Simulation summary

At the GGA-PBEsol level, ScGeNO2 [I212121] (on the lattice of ScHfNO2) shows a CBM effective mass of 0.38 m₀.
Experiment gives C5H6IN3O2 (P212121) at ambient pressure a volume of 12.28 Å³/atom (173 K, diffraction). According to rVV10, C5H6IN3O2 [#19] (at 2 GPa) has a mean atomic volume of 10.8 Å3/atom.
At the r2SCAN+SOC level, TiTaFeIr [#216] shows a magnetic moment per atom of 0.41 μ_B/atom.
According to r²SCAN, Rb2LaInTe4 [#10] has a ⟨dNN⟩ (In site, 6-fold coordination) of 3.087 Å.
At the GGA-PBEsol level, Zr5Bi4 [#193] shows a mean atomic volume of 23.2 Å3/atom.
At the RPA@r2SCAN level, HfPo [#225] shows an energy relative to the NiAs-type phase of 429.0 meV/atom.
At the r²SCAN level, FeAlGe [P4/nmm] shows a formation energy of -0.07 eV atom⁻¹.
According to GGA-PBEsol, SrCo2SiGe [#107] has a crystal density of 6.206 g/cm3, an avg. NN distance rNN of 2.436 Å, a cell parameter a of 3.930 Å, a c-axis lattice parameter of 10.61 Å and a ⟨dNN⟩ (Co site, 4-fold coordination) of 2.281 Å.
According to r²SCAN, CoRuHf3Si4 [Cm] has a mean atomic volume of 15.4 Å3/atom.
According to HSE06@PBE, LiAlC [#194] has a calculated Eg of 2.67 eV.
According to r²SCAN, CoPdCu4Zn6 [#139] has a formation energy of -0.13 eV atom⁻¹.
As measured, Bi2GeO5 (Cmc21) has a volume of 14.46 Å³/atom (diffraction). At the r²SCAN level, Bi2GeO5 [#36] shows a mean atomic volume of 14.7 Å3/atom.
According to RPA@r2SCAN, KScTe2 [#166] (remark: doubtful: it includes the strain energy of another functional's geometry) has a formation energy of -1.46 eV atom⁻¹.
At the GW (G₀W₀@PBE) level, ZrSiS4 [#141] (at 2 GPa) shows a calculated Eg of 2.62 eV.
At the r²SCAN level, Ca8Hg6AlCd [Cmmm] shows a mean atomic volume of 26.6 Å3/atom.
At the GGA-PBEsol level, zinc hexafluorogermanate [#163] shows a bulk modulus B of 42 GPa.